Y2AlN3 (Immm), +0.8% biaxial strain in the (010) plane by PBEsol -> mean atomic volume 13 Å3/atom
monoclinic InGeI2Br (#8) by PBEsol -> electron band mass 0.34 m_0
orthorhombic Ba3CaO4 (#65) by PET-MAD-S 1.6 (machine-learned potential) -> mean atomic volume 19 Å3/atom
monoclinic RbAgAlF6 (#5) by LDA -> E_form -2.8 eV per atom
rhombohedral V4Cr (#166), at 12 GPa by HSE06 -> wavenumber of the lowest-lying optical phonon at the Brillouin zone centre (negative if imaginary) 232.8 cm-1
orthorhombic WRu2Ir (#40) by MACE-MPA-0 (machine-learned potential) (remark: without LO-TO splitting) -> top zone-centre optical mode 211 cm-1
Pd2CoAu (P4/mmm) by PET-OMat-S (machine-learned potential) -> elastic stiffness constant C44 68.97 GPa, Poisson's ratio (Hill) 0.348, polycrystalline longitudinal sound velocity 4.180 km/s, polycrystalline transverse sound velocity 2.018 km/s, Debye temperature from elastic constants 274.1 K
monoclinic Sc2CoRu2Ir (#12) by r2SCAN (remark: doubtful: the reference from which the result counts may be unsound) -> E_mix (ref. Sc2Ru3Ir and Sc2Co3Ir, both R-3m) -45.85 meV atom⁻¹
MgLaY (I4mm) by PBEsol -> Fermi-surface average of vF 2.345 10⁵ m/s, arithmetic mean of the Voigt and Reuss shear moduli 19.61 GPa, VRH Young's modulus 50.15 GPa, elastic stiffness constant C11 58.79 GPa, elastic stiffness constant C12 20.78 GPa, elastic stiffness constant C13 34.81 GPa
Nb3Sc2Zn (P4/mmm) by r2SCAN -> wavenumber of the lowest-lying optical phonon at the Brillouin zone centre (negative if imaginary) 64.96 cm-1
monoclinic HfTiSe4 (#10), +2% biaxial strain in the (100) plane by LDA -> mean atomic volume 22 Å3/atom
monoclinic Ge4I3Br5 (#8) by r2SCAN+rVV10 -> electron band mass 0.36 m_0
orthorhombic Co2RhNi3Sc6 (#71) by LDA -> average DOS within approximately ±0.4 eV of the Fermi level 0.667 states/eV per atom
trigonal NbMoSe3Te (#156) by r2SCAN+rVV10 -> DOS spin polarization near EF -20.92 %
rhombohedral BaInPdCd (#160) by HSE06 -> theoretical band gap 0.0 eV
cubic TiV2Ru (#216) by r2SCAN -> E_form -0.3 eV per atom
Te2Se (R3m), -3% biaxial strain in the (0001) plane by r2SCAN+D3(BJ) -> strain energy per atom 14.99 meV atom⁻¹, mean in-plane normal stress in the tension-positive convention -2.711 GPa
tetragonal AgGa3As2Se2 (#115), +2.4% biaxial strain in the (110) plane by HSE06 -> theoretical band gap 0.7 eV
trigonal Sn2SiGe3 (#156) by WC -> average DOS within approximately ±0.2 eV of the Fermi level 0.063 states/eV per atom
CaPt2BP (I4mm) by MS-B86bl -> average DOS within approximately ±0.2 eV of the Fermi level 0.427 states/eV per atom
orthorhombic Zr4LiCu (#65) by MACE-MPA-0 (machine-learned potential) -> wavenumber of the lowest-lying optical phonon at the Brillouin zone centre (negative if imaginary) 88.63 cm-1
trigonal ZnHgSeTe (#156), +3% biaxial strain in the (001) plane, other dimensions held by r2SCAN -> strain energy per atom 16.34 meV atom⁻¹, mean in-plane normal stress in the tension-positive convention 2.817 GPa
Mg2AsPS6 (R3) by HSE06+D3(BJ) -> theoretical band gap 3.3 eV
Ag2HgGeSe3Te (Cm) by LDA -> bulk modulus K 52 GPa
tetragonal NbWMo2Si8 (#123) by PET-OMat-S (machine-learned potential) -> arithmetic mean of the Voigt and Reuss shear moduli 149.9 GPa, VRH Young's modulus 358.1 GPa, elastic stiffness constant C11 335.1 GPa, elastic stiffness constant C12 134.0 GPa, elastic stiffness constant C13 97.38 GPa, elastic stiffness constant C33 430.6 GPa
orthorhombic ScY2N3 (#71) by PET-OMat-S (machine-learned potential) -> mean atomic volume 14 Å3/atom
wurtzite zinc sulfide (#186), at 2 GPa by PBEsol (remark: without LO-TO splitting) -> top zone-centre optical mode 349 cm-1; vs experimental value: ZnS (F-43m) at ambient pressure: highest zone-centre phonon = 277 cm⁻¹ (Raman scattering at room temperature)
As2SSe2 (R-3m), +3% biaxial strain in the (0001) plane by r2SCAN+D3(BJ) -> length of lattice vector a 3.821 Å, cell length c 26.95 Å, density 4.970 g/cm³, mean nearest-neighbour (NN) spacing 2.650 Å, shortest bond length from Se to its first coordination sphere 2.632 Å, longest center-to-vertex distance in the Se coordination polyhedron 2.632 Å
Zr4PdAu (Cmmm) by HSE06 -> theoretical band gap 0.0 eV
KCl2 (C2/m) by HISS -> mean atomic volume 34 Å3/atom
tetragonal Pb3ZnSe4 (#123) by r2SCAN -> theoretical smallest direct gap 0.474 eV
B5PAsSb3 (Imm2), at 1 GPa by HSE06 -> theoretical band gap 0.7 eV